Calculated properties

* RbMgSbI6 (space group No. 149), under 4 GPa: PET-OMAD-S (machine-learned potential) volume per atom 36.0 Å³/atom
* Tl3TeBr (space group No. 12), (100)-plane biaxial strain: -1.5%: DFT-HSE06 volume per atom 37.9 Å³/atom
* ZrPt2SSe5 (space group No. 156), uniaxial [0001] strain of +2.25%: GFN1-xTB (tight binding) (remark: doubtful: it relaxed to a cell whose proportions differ from the given one's by over 8%) volume per atom 20.0 Å³/atom
* TlI (space group P21/m): optB88-vdW volume per atom 39.5 Å³/atom [expt.: TlI (Pm-3m): volume = 36.99 Å³/atom (diffraction)]
* ordered Ag2SnSe1.5S0.5Te (space group No. 1): DFT-r2SCAN volume per atom 29.1 Å³/atom
* TiRu4Pt (space group F-43m): SevenNet-l3i5 (machine-learned potential) volume per atom 15.3 Å³/atom
* GaAl3N3As (space group Cm): TM volume per atom 13.3 Å³/atom
* Rb3K3Hg3Te2Se (space group Imm2): DFT-PBEsol volume per atom 34.6 Å³/atom
* TiPdSi (space group No. 186): HSEsol volume per atom 14.7 Å³/atom
* Na2CaPbCl6 (space group No. 146): DFT-PBEsol volume per atom 27.0 Å³/atom
* gadolinium arsenate (space group No. 141): DFT-HSE06 volume per atom 13.6 Å³/atom
* HfSn3O8 (space group No. 115), uniaxial [001] strain of -0.5%: rMS-RPBEl volume per atom 14.1 Å³/atom
* wurtzite cadmium sulfide: DFT-PBEsol volume per atom 24.8 Å³/atom [expt.: volume = 25.12 Å³/atom (diffraction)]
* Rb2NaBaF6 (space group No. 225): PET-MAD-S 1.6 (machine-learned potential) volume per atom 20.3 Å³/atom
* Ga3NPAs (space group No. 156): DFT-r2SCAN volume per atom 18.0 Å³/atom
* HgI3 (space group No. 5): DFT-r2SCAN volume per atom 45.1 Å³/atom